DFT results

Cs2SrCd2S4 (C2/m, #12) was studied in SevenNet-l3i5 (machine-learned potential) (remark: without LO-TO splitting), where its top zone-centre optical mode equals 282 cm⁻¹.
Y4In2O (I4/mmm, #139) was studied in MACE-MPA-0 (machine-learned potential) (remark: without LO-TO splitting), where its top zone-centre optical mode equals 364 cm⁻¹.
SnGeSi3 (R3m, #160) was studied in PET-OMat-S (machine-learned potential) (remark: without LO-TO splitting), where its top zone-centre optical mode equals 459 cm⁻¹.
Within DFT (PBEsol), SrSnSeO6 (P312, #149) (remark: without LO-TO splitting) is found to have a top zone-centre optical mode of 659 cm⁻¹.
BaSn2Te3 (P-3m1, #164) was studied in HSE06 hybrid DFT (remark: without LO-TO splitting), where its top zone-centre optical mode equals 133 cm⁻¹.
InAl2As3 (I-4m2) was studied in PET-OMAD-S (machine-learned potential) (remark: without LO-TO splitting), where its top zone-centre optical mode equals 362 cm⁻¹.
hexagonal CdTe was studied in sX-LDA (remark: without LO-TO splitting), where its top zone-centre optical mode equals 149 cm⁻¹. As measured, CdTe (F-43m) has a highest zone-centre phonon of 141 cm⁻¹ (Raman scattering).
SrCaNBr (R-3m, #166) was studied in r2SCAN meta-GGA (remark: without LO-TO splitting), where its top zone-centre optical mode equals 472 cm⁻¹.
Within r2SCAN+D4, zinc-blende AlAs (F-43m) (+1% biaxial strain in the (111) plane) (remark: without LO-TO splitting) is found to have a top zone-centre optical mode of 358 cm⁻¹. When unstrained AlAs (zinc blende, F-43m) is measured, the highest zone-centre phonon is 363 cm⁻¹ (Raman).
Within HSEsol+SOC, Nb2Al (I4/mmm) (remark: without LO-TO splitting) is found to have a top zone-centre optical mode of 312 cm⁻¹.
Within DFT (PBEsol), Mg2CdAu3Zn2 (Immm, #71) (remark: without LO-TO splitting) is found to have a top zone-centre optical mode of 244 cm⁻¹.
Mg3Zr2 (R-3m, #166) ((0001) biaxial strain, ε_∥ = +3%, ε_⊥ = 0) was studied in HSE06 hybrid DFT (remark: without LO-TO splitting), where its top zone-centre optical mode equals 234 cm⁻¹.